DFT results

We ran PBEsol on Hf₂MoFe₃ in R-3m, rhombohedral (remark: not the ground state) and found that its lattice constant a is 5.045 Å and its unit-cell edge length c is 11.64 Å.
When As substituting for Si (site 7 of 7) in Si in P2221 (1 in 36) is calculated with r²SCAN, the lattice constant a is 5.423 Å, the lattice parameter b is 12.92 Å, the unit-cell edge length c is 5.336 Å, the mean distance between the dopant and its 4 nearest neighbours is 2.424 Å and the ΔV_atom/V_atom is 0.129 %.
When a Te-on-I substitution (3-fold site) in SrI₂ in Pbca, orthorhombic (1 in 16) is calculated with HSE06, the lattice constant a is 8.029 Å, the lattice parameter b is 15.61 Å, the unit-cell edge length c is 8.251 Å, the mean distance between the dopant and its 3 nearest neighbours is 3.346 Å and the ΔV_atom/V_atom is 0.209 %.
When YB₂C₂ in I4/mcm, tetragonal is calculated with PBEsol, the lattice constant a is 5.325 Å and the unit-cell edge length c is 7.043 Å.
We ran r2SCAN+D3(BJ) on Hf₂Sn₃S₁₀ in P-3m1, trigonal and found that its lattice constant a is 3.647 Å and its unit-cell edge length c is 29.62 Å.
When a Ca-on-La substitution in La₂Ru₃Fe in R-3m, rhombohedral (1 in 8) is calculated with PBEsol, the lattice constant a is 5.426 Å, the unit-cell edge length c is 12.51 Å, the mean distance between the dopant and its 16 nearest neighbours is 3.116 Å and the ΔV_atom/V_atom is -0.586 %.
We ran r²SCAN on GeSi₅C₂ in P3m1, trigonal and found that its lattice constant a is 3.428 Å and its unit-cell edge length c is 11.83 Å.
Experimentally, PtI3 (C2/c) has a density of 7.414 g/cm³. We ran r²SCAN on PtI₃ in C2/c, monoclinic and found that its lattice constant a is 6.979 Å, its lattice parameter b is 12.23 Å, its unit-cell edge length c is 13.45 Å, its ρ is 6.796 g/cm³, its ⟨dNN⟩ is 2.649 Å and its angle β between the conventional lattice vectors a and c is 101.5 deg.
We ran r²SCAN on In substituting for Al in Mg3Pt3Al2 in P63/mcm (1 in 8) and found that its lattice constant a is 7.644 Å, its unit-cell edge length c is 5.295 Å, its mean distance between the dopant and its 8 nearest neighbours is 2.767 Å and its ΔV_atom/V_atom is 1.798 %.
In experiments on PuBi (Fm-3m), a = 6.351 Å (fcc). When PuBi in Fm-3m is calculated with PBEsol, the lattice constant a is 6.304 Å.
We ran r²SCAN on a N-on-Ge substitution in GeSi₅ in Pmn2₁, orthorhombic (1 in 4) and found that its lattice constant a is 3.825 Å, its lattice parameter b is 11.42 Å, its unit-cell edge length c is 5.324 Å, its mean distance between the dopant and its 4 nearest neighbours is 2.004 Å and its ΔV_atom/V_atom is -5.618 %.
We ran r²SCAN on a Si-on-Al substitution in MgLaPt₄Al₂ in R-3m, rhombohedral (1 in 8) and found that its lattice constant a is 4.281 Å, its unit-cell edge length c is 26.93 Å, its mean distance between the dopant and its 10 nearest neighbours is 2.750 Å and its ΔV_atom/V_atom is -0.316 %.
We ran r²SCAN on a N-on-O substitution (site 2 of 3) in Ca₃MgO₄ in Pmmm, orthorhombic (1 in 16) and found that its lattice constant a is 3.288 Å, its lattice parameter b is 4.704 Å, its unit-cell edge length c is 6.641 Å, its mean distance between the dopant and its 6 nearest neighbours is 2.342 Å and its ΔV_atom/V_atom is 0.721 %.
We ran rVV10 on GaPSe₄ in P-1, triclinic and found that its lattice constant a is 6.170 Å, its lattice parameter b is 6.334 Å and its unit-cell edge length c is 10.36 Å.
We ran PBEsol on a Cl-on-S substitution in CsCeS₂ in R-3m, rhombohedral (1 in 14) and found that its lattice constant a is 4.171 Å, its unit-cell edge length c is 23.85 Å, its mean distance between the dopant and its 3 nearest neighbours is 2.978 Å and its ΔV_atom/V_atom is -0.253 %.
We ran r²SCAN on a La-on-Ca substitution in CaInAlF₆ in P312, trigonal (1 in 6) and found that its lattice constant a is 5.616 Å, its unit-cell edge length c is 5.685 Å, its mean distance between the dopant and its 6 nearest neighbours is 2.407 Å and its ΔV_atom/V_atom is 2.270 %.
We ran r²SCAN on PdNi₃GeSi₃ in R3, rhombohedral and found that its lattice constant a is 6.454 Å and its unit-cell edge length c is 8.209 Å.
We ran r²SCAN on an As-on-Cu substitution in chalcostibite CuSbS₂ (1 in 8) and found that its lattice constant a is 6.130 Å, its lattice parameter b is 3.739 Å, its unit-cell edge length c is 15.18 Å, its mean distance between the dopant and its 4 nearest neighbours is 2.663 Å and its ΔV_atom/V_atom is 3.850 %.
We ran r²SCAN on Zn substituting for In in Fr2LiInCl6 in Fm-3m (1 in 4) and found that its lattice constant a is 10.41 Å, its mean distance between the dopant and its 6 nearest neighbours is 2.494 Å and its ΔV_atom/V_atom is -0.952 %.
As measured, Ti3Cu (P4/mmm) has a = 4.16, c = 3.59 Å (CuTi3 type). We ran r²SCAN on Ti₃Cu in P4/mmm, tetragonal and found that its lattice constant a is 2.887 Å and its unit-cell edge length c is 7.530 Å.
When a Ge-on-Al substitution in YAlO₃ in Pnma, orthorhombic (1 in 8) is calculated with r²SCAN, the lattice constant a is 5.397 Å, the lattice parameter b is 7.430 Å, the unit-cell edge length c is 5.207 Å, the mean distance between the dopant and its 6 nearest neighbours is 2.037 Å and the ΔV_atom/V_atom is 2.576 %.
When a Ge-on-Si substitution in Nb₂Cr₃Si in P6₃/mmc, hexagonal (1 in 6) is calculated with r²SCAN, the lattice constant a is 4.835 Å, the unit-cell edge length c is 8.141 Å, the mean distance between the dopant and its 6 nearest neighbours is 2.514 Å and the ΔV_atom/V_atom is 0.389 %.
When Ba2SiO4 (Pnma) is measured, a = 7.507, b = 5.811, c = 10.22 Å (powder XRD, on the paper's own axes). We ran HSE06 on orthorhombic Ba₂SiO₄ and found that its lattice constant a is 7.496 Å, its lattice parameter b is 5.811 Å and its unit-cell edge length c is 10.29 Å.
We ran r²SCAN on Cd₄ZnTe₅ in I-4m2, tetragonal and found that its lattice constant a is 4.569 Å and its unit-cell edge length c is 32.44 Å.
We ran r²SCAN on Mg₃Y₃AgCuZn in P-6, hexagonal and found that its lattice constant a is 7.536 Å and its unit-cell edge length c is 4.119 Å.
We ran r2SCAN+D3(BJ) on a Br-on-S substitution (site 1 of 2) in Ga₈TeSe₅S₂ in P1, triclinic (1 in 4) and found that its lattice constant a is 3.789 Å, its lattice parameter b is 6.518 Å, its unit-cell edge length c is 16.64 Å, its mean distance between the dopant and its 3 nearest neighbours is 2.781 Å and its ΔV_atom/V_atom is 1.334 %.
We ran r²SCAN on Pb substituting for Co in AuCoS2 in P63/mmc (1 in 8) and found that its lattice constant a is 3.443 Å, its unit-cell edge length c is 13.93 Å, its mean distance between the dopant and its 6 nearest neighbours is 2.560 Å and its ΔV_atom/V_atom is 6.141 %.
We ran r²SCAN on Ni3InSnS2 in R-3m and found that its lattice constant a is 5.397 Å and its unit-cell edge length c is 13.33 Å.
When a B-on-C substitution (next to 3 Hf and 3 Nb) in Hf₂Nb₂Ti₃C₇ in R-3m, rhombohedral (4.76% B) is calculated with r²SCAN, the lattice constant a is 3.167 Å, the unit-cell edge length c is 54.12 Å, the mean distance between the dopant and its 6 nearest neighbours is 2.299 Å and the ΔV_atom/V_atom is 0.443 %.
We ran r²SCAN on YNi₃Cu₂ in P6/mmm, hexagonal and found that its lattice constant a is 4.908 Å and its unit-cell edge length c is 3.924 Å.
When an Au-on-Sn substitution in A15 Nb₃Sn in Pm-3n, cubic (1 in 8) is calculated with r²SCAN, the lattice constant a is 5.293 Å, the mean distance between the dopant and its 12 nearest neighbours is 2.947 Å and the ΔV_atom/V_atom is -0.637 %.
We ran PBEsol on N substituting for O (next to 4 Gd) in Gd2Ti2O7 in Fd-3m (1 in 28) and found that its lattice constant a is 10.12 Å, its mean distance between the dopant and its 4 nearest neighbours is 2.184 Å and its ΔV_atom/V_atom is 0.003 %.